Calculated properties

We ran DFT (r2SCAN) on trigonal ZnPtTeO₆ in No. 150 and found that its ΔHf is -1.06 eV per atom.

We ran DFT (r2SCAN) on monoclinic Rb₄WO₅ in No. 8 and found that its V/N is 22.4 A^3/atom.

We ran hybrid DFT (HSE06) on UB2O6 in C2 and found that its theoretical VBM–CBM gap is 4.77 eV.

We ran r2SCAN+rVV10 on Ca2N in R-3m and found that its maximum directional plasma frequency ωp,max is 3.39 eV and its plasma frequency anisotropy (ωp,max − ωp,min) is 2.49 eV.

We ran DFT (r2SCAN) on Zr5Si3 in I4/mcm and found that its V/N is 19.0 A^3/atom. As measured, Zr5Si3 (P63/mcm) has a volume of 18.71 Å³/atom (diffraction).

We ran r2SCAN+rVV10 on BiSbOS2 in P21/m and found that its hole effective mass in the heaviest direction is 17.64 m₀, its energy separation between the highest and second-highest valence bands at the VBM k-point is 0.13 eV, its minimum CB to CB+1 separation ΔE_min around the CBM is 0.09 eV, its minimum energy spacing between the highest and second-highest valence bands near the band edge is 0.07 eV and its mean in-plane effective mass of holes mh* is 0.15 m₀.

We ran DFT (r2SCAN) on orthorhombic NaTlAg₂Cl₄ in No. 47 and found that its V/N is 24.3 A^3/atom.

We ran hybrid DFT (HSE06) on monoclinic MgZn₃Ti₂O₈ in No. 12 and found that its theoretical VBM–CBM gap is 4.08 eV.

When hexagonal CsLaO₂ in No. 194 is calculated with hybrid DFT (HSE06), the static k value is 21.4.

We ran r2SCAN+rVV10 on rhombohedral GaGeTe in No. 166 and found that its electron density-of-states effective mass is 0.86 m₀, its minimum directional electron effective mass is 0.22 m₀, its effective electron mass mn* in the direction of largest mass is 0.24 m₀, its energy separation to the next conduction band at the CBM is 0.62 eV, its DOS effective mass md* for holes is 0.36 m₀ and its effective hole mass mh* along the direction of smallest mass is 0.09 m₀.

We ran r2SCAN+rVV10 on monoclinic SnSO₄ in No. 11 and found that its ΔHf is -1.50 eV per atom. When SnSO4 (Pnma) is measured, the formation enthalpy is -887 kJ/mol.

When AgCrTe2 in R3m is calculated with r2SCAN+rVV10, the conduction-band effective mass is 1.20 m₀.

We ran DFT (r2SCAN) on rhombohedral Li₃MgPtAu₃ in No. 166 and found that its magnetic moment is 0.00 μB per atom.

When hexagonal Ti₂SnAs in No. 187 is calculated with DFT (PBEsol), the V/N is 18.2 A^3/atom.

We ran r2SCAN+rVV10 on trigonal NaCu₄S₄ in No. 164 and found that its V/N is 16.5 A^3/atom.

When Ir2ZnAl in Fm-3m (element: Zn) is calculated with PBEsol, harmonic, the 1D u_rms (Zn, 298 K, PBEsol) is 0.065 Å.